First-principles data

PBEsol run on LiAg2TaSe4 (I-4), -1.5% strain applied along the [100] axis finished: volume = 25.1 Å³/atom
GFN1-xTB (tight binding) run on Ga2Al2BAs5 (R3m) finished: volume = 20.9 Å³/atom
r2SCAN+rVV10 run on CdSnSSe (Pmm2), pressure: 2 GPa finished: volume = 22.9 Å³/atom
r2SCAN run on Mg4CoPd2Ag (R-3m) (remark: not the ground state) finished: volume = 16.1 Å³/atom
MACE-MPA-0 (machine-learned potential) run on W5Ge3 (I4/mcm), -1% biaxial strain in the (001) plane finished: volume = 14.8 Å³/atom
PBEsol run on KReF6 (Fm-3m) finished: volume = 22.9 Å³/atom
HSE06 run on ordered Hg0.5Zn0.5Se (Cm), +0.75% strain applied along the [11-20] axis finished: volume = 26.3 Å³/atom
r2SCAN+D3(BJ) run on C5H5Cl3Zr (P21/m), at 1.5 GPa finished: volume = 13.4 Å³/atom
LDA run on BaCdPt (P4/nmm) finished: volume = 25.3 Å³/atom
r2SCAN+D3(BJ) run on Hf2ZrTaS8 (P3m1), pressure: 8 GPa finished: volume = 18.8 Å³/atom
r2SCAN run on TaNb2W4Mo (R-3m) finished: volume = 16.5 Å³/atom
PBEsol run on PtFePdNi (P2/m) finished: volume = 13.1 Å³/atom
PET-OMat-S (machine-learned potential) run on Li3VO4 (I-42m) finished: volume = 11.0 Å³/atom; vs measured: Li3VO4 (Pmn21): volume = 10.65 Å³/atom (diffraction)
HSE06 run on KBa2BiO5 (Immm), -1.5% (010) biaxial strain finished: volume = 18.3 Å³/atom
MS0 run on Mg5HgS4Te2 (P3m1) finished: volume = 26.6 Å³/atom
rev-vdW-DF2 run on MoOBr2 (C2/m), +2.4% (100) biaxial strain finished: volume = 22.1 Å³/atom
SevenNet-0 (machine-learned potential) run on Ba2OSe (P4/nmm) finished: volume = 30.7 Å³/atom
PET-OMat-S+D3(BJ) (machine-learned potential) run on PtS2Cl6 (P-1), pressure: 4 GPa finished: volume = 21.1 Å³/atom
SevenNet-l3i5 (machine-learned potential) run on Co5AuAgIn5 (Cm) finished: volume = 18.6 Å³/atom
r2SCAN+rVV10 run on Ti5Pt4Au (P4/mmm) finished: volume = 15.4 Å³/atom
r2SCAN run on Pt2CuAl (P2/m), +2% strain applied along the [001] axis finished: volume = 14.3 Å³/atom
HSE12 run on WRu2Zn (P4/mmm) finished: volume = 14.1 Å³/atom
HSE06 run on CaIn2Se4 (P-42m) finished: volume = 32.7 Å³/atom
PBEsol run on KRbCd2Ir2Cl12 (C2) finished: volume = 28.5 Å³/atom